When tetragonal NaInTe2 in #140 is calculated with optB88-vdW, the volume is 32 Å³/atom. When it is measured, the volume is 31.53 Å³/atom (diffraction). We ran PET-MAD (a learned potential that was trained on r2SCAN), at its own relaxed structure and not DFT's on ThS in Fm-3m and found that its volume is 24 Å³/atom. In experiments on it, the volume is 22.93 Å³/atom (diffraction). When cubic lanthanum oxide in #206 is calculated with GGA-PBE, the volume is 19 Å³/atom. Experimentally, it has a volume of 18.62 Å³/atom (diffraction). When C15 TaV2 in #227 is calculated with r²SCAN, the volume is 15 Å³/atom. In the lab, it shows a volume of 15.29 Å³/atom (diffraction). We ran HSEsol on C14 CaMg2 and found that its volume is 28 Å³/atom. Experiment gives it a volume of 28.62 Å³/atom (diffraction). We ran PET-MAD (a learned potential that was trained on r2SCAN), at its own relaxed structure and not DFT's on Pt2B in P63/mmc and found that its volume is 13 Å³/atom. When Nd10OSe14 in I41/acd is calculated with vdW-DF2, the volume is 28 Å³/atom. As measured, it has a volume of 25.10 Å³/atom (293 K, diffraction). When zinc-blende magnesium sulfide is calculated with PBE0, the volume is 23 Å³/atom. In experiments on MgS (Fm-3m), the volume is 17.61 Å³/atom (diffraction). We ran AM05 on orthorhombic CsGdHgSe3 in #63 and found that its volume is 32 Å³/atom. When CsGdHgSe3 (Cmcm) is measured, the volume is 30.58 Å³/atom (153 K, diffraction). We ran BLYP on tetragonal Rh2VSn in #139 and found that its volume is 16 Å³/atom. When it is measured, the volume is 15.04 Å³/atom (diffraction). We ran PBE+U on double perovskite tricalcium tungstate and found that its volume is 13 Å³/atom. In the lab, it shows a volume of 12.91 Å³/atom (diffraction). We ran vdW-DF2 on tetragonal InPS4 in #82 and found that its volume is 27 Å³/atom. Measurements on InPS4 (I-4) find a volume of 23.87 Å³/atom (diffraction).